Q: What does r2SCAN give for the titanium gallium tin carbide Ti2GaSnC (space group R3m)?
A: The volume is 15.9 Å³ per atom.

Task: estimate the r2SCAN result for Na8Si7O18 (space group R-3m).
Answer: formation energy -2.67 eV per atom

Q: What does r2SCAN+rVV10 give for LiZnGeVN4 (space group I-4)?
A: The net magnetic moment is 0.00 μB per atom.

Q: What does r2SCAN, from the Fermi surface give for intermetallic Ac2Al9 (space group I4/mmm)?
A: The mean plasma frequency is 3.91 eV.

Experimentally, RbAuO2 (Cmcm) has a volume of 20.89 Å³/atom (diffraction).
Q: What does r2SCAN give for RbAuO2 (space group Cmcm)?
A: The volume is 21.6 Å³ per atom.

Task: estimate the derived from HSE06, and from the study of self-trapping (r2SCAN+rVV10, with the carrier's self-interaction removed) result for Tc2Li3O8F (space group Pnma).
Answer: calculated band gap less the depth of the self-trapped hole's level 2.72 eV

Task: estimate the r2SCAN+rVV10 result for HgInP2 (space group I-42m).
Answer: net magnetic moment 0.00 μB per atom

Q: What does r2SCAN give for the manganese iron germanide MnFe3Ge4 (space group R3)?
A: The bulk modulus is 130 GPa.

Task: estimate the r2SCAN+U result for the nickel titanium oxide Ni4TiO6 (space group Fddd).
Answer: density 5.79 g/cm³ and energy above competing phases 68 meV/atom

Q: What does r2SCAN give for AlSiO3 (space group P-31m)?
A: The net magnetic moment is 0.00 μB per atom.

Q: What does r2SCAN+D4 give for TaSe2Br2 (space group C2/m)?
A: The volume is 26.1 Å³ per atom.

Task: estimate the r2SCAN result for intermetallic Sc2Cd3Sn3 (space group P6_3/mcm).
Answer: volume 24.4 Å³ per atom

Task: estimate the r2SCAN result for Ti2Pd4Zn (space group I4/mmm).
Answer: formation energy -0.63 eV per atom

In the lab, SiO2 (P3221) shows a Young's modulus of 95.6 GPa (single crystal, Hill average of measured single-crystal constants). In the lab, SiO2 (amorphous, fused silica) shows a shear modulus of 31.2 GPa (listed as c44 of the isotropic solid).
Task: estimate the r2SCAN result for silicon dioxide (space group C2/m).
Answer: shear modulus 21 GPa and Young's modulus 52 GPa

Q: What does r2SCAN give for the magnesium zirconium nitride MgZr2N3 (space group I4/mmm)?
A: The net magnetic moment is 0.00 μB per atom.

Q: What does r2SCAN+rVV10 give for the (201) face of zinc tin telluride Zn23SnTe24 (space group P-4m2) (remark: may be polar)?
A: The surface energy is 0.49 J/m².

Task: estimate the r2SCAN result for intermetallic Hf6IrGa2 (space group I4/mcm).
Answer: bulk modulus 136 GPa

When Sc2O3 (Ia-3) is measured, the volume is 11.96 Å³/atom (diffraction).
Q: What does r2SCAN give for Sc2O3 (space group Pbcn)?
A: The volume is 11.3 Å³ per atom.

Task: estimate the r2SCAN+rVV10 result for Rb4Sn2Te7 (space group C2).
Answer: net magnetic moment 0.00 μB per atom

Q: What does HSE06 give for the magnesium zinc ruthenium oxide Mg31Zn8RuO40 (space group P4/mmm)?
A: The calculated band gap is 2.67 eV.

Task: estimate the r2SCAN+D4 result for the lithium iridium telluride Li6Ir7Te14 (space group P-3m1).
Answer: bulk modulus 60 GPa

Task: estimate the rev-vdW-DF2 result for Nb3Te4Se2 (space group C2/m).
Answer: volume 24.9 Å³ per atom

Q: What does r2SCAN, against HSE06's band edges give for the H interstitial in gallium bismuth arsenide Ga8BiAs7 (space group F-43m)?
A: The defect's donor level, below the conduction-band bottom is 0.19 eV, the defect's deepest level, from the nearer band edge is 0.19 eV, the defect's acceptor level, above the valence-band top is 0.38 eV and the formation energy of interstitial H⁺ at the valence-band top is 1.65 eV.

Task: estimate the r2SCAN result for the (102) face of nickel copper germanide NiCuGe2 (space group Pmma) (no spin).
Answer: surface energy 1.02 J/m²